Computed values

SG4 run on SrPtGe3 (Fmm2) finished: V/N = 20.1 A^3/atom
DFT-PBEsol run on CdGaBiTe (R3m, rhombohedral) (remark: without LO-TO splitting) finished: highest phonon wavenumber at q = 0 (without LO–TO splitting) = 186 cm-1
optB88-vdW run on PtCoO₂ delafossite, +3% biaxial strain in the (10-10) plane (remark: doubtful: the average over energy may be far from the value at the Fermi level itself, and can even change the other way) finished: D(E) averaged from about 0.2 eV below to about 0.2 eV above EF = 0.302 states/eV per atom
DFT (r2SCAN) run on BaLaZn2Si2 (P-3m1), -2% biaxial strain in the (0001) plane finished: D(E) averaged from about 0.2 eV below to about 0.2 eV above EF = 0.537 states/eV per atom, strain-induced change in total energy = 9.679 meV per atom, mean in-plane stress (negative in compression) = -3.286 GPa
DFT (r2SCAN) run on SrCa₂SSe₂ (Immm, orthorhombic) finished: orientationally averaged electronic relative permittivity εr,∞ = 4.808, static refractive index n(0) averaged over directions = 2.193
DFT (r2SCAN) run on SiSn (Fmmm), -0.8% biaxial strain in the (010) plane finished: lattice constant a = 4.128 Å, b = 10.03 Å, c = 10.91 Å, D_calc = 4.321 g/cm³, mean NN distance = 2.514 Å, smallest first-neighbour distance of silicon = 2.409 Å
DFT (r2SCAN) run on RbBeCl₃ (Cmc2₁, orthorhombic), +2.4% uniaxial strain along [001], other dimensions held finished: static dielectric constant ε0 = 5.5
DFT-PBEsol run on Rb₂InGaH₄ (Amm2, orthorhombic) (remark: doubtful) finished: harmonic average of the effective mass of holes over crystal directions = 0.261 m₀
hybrid DFT (HSE06) run on Zr₂Cu₃Ga (R3̄m, rhombohedral) finished: D(E) averaged from about 0.2 eV below to about 0.2 eV above EF = 0.405 states/eV per atom, degree of spin polarisation around EF = -14.33 %, maximum spin magnetic moment on a single atom = 0.956 μB
r2SCAN+D3(BJ) run on SrAs₂Sc₂O₇ (R32, rhombohedral) finished: theoretical E_gap = 4.44 eV
r2SCAN-L run on MgLu₂HfO₆ (R3̄, rhombohedral), on the lattice of MgLa2HfO6 finished: theoretical E_gap = 3.98 eV
PET-OMAD-S (machine-learned potential) run on half-Heusler MgPtSb (F-43m) finished: V/N = 20.6 A^3/atom
DFT (r2SCAN) run on Co₂Sn₃Pb (Fmm2, orthorhombic), at 2 GPa finished: softest optical mode frequency at q = 0 (negative if unstable) = 92.04 cm-1
OFR2 run on WTiSi₃C₅ (P3m1, trigonal) finished: D(E) averaged from about 0.2 eV below to about 0.2 eV above EF = 0.329 states/eV per atom
DFT-PBEsol run on zinc metasilicate ilmenite, -1.5% uniaxial strain along [1-100] finished: V/N = 8.9 A^3/atom [measured: unstrained ZnSiO3 (C2/c): volume = 11.05 Å³/atom (diffraction)]
MGGAC run on HfPtSi (F4̄3m, cubic), +1% uniaxial strain along [001] finished: theoretical minimum direct band gap = 2.410 eV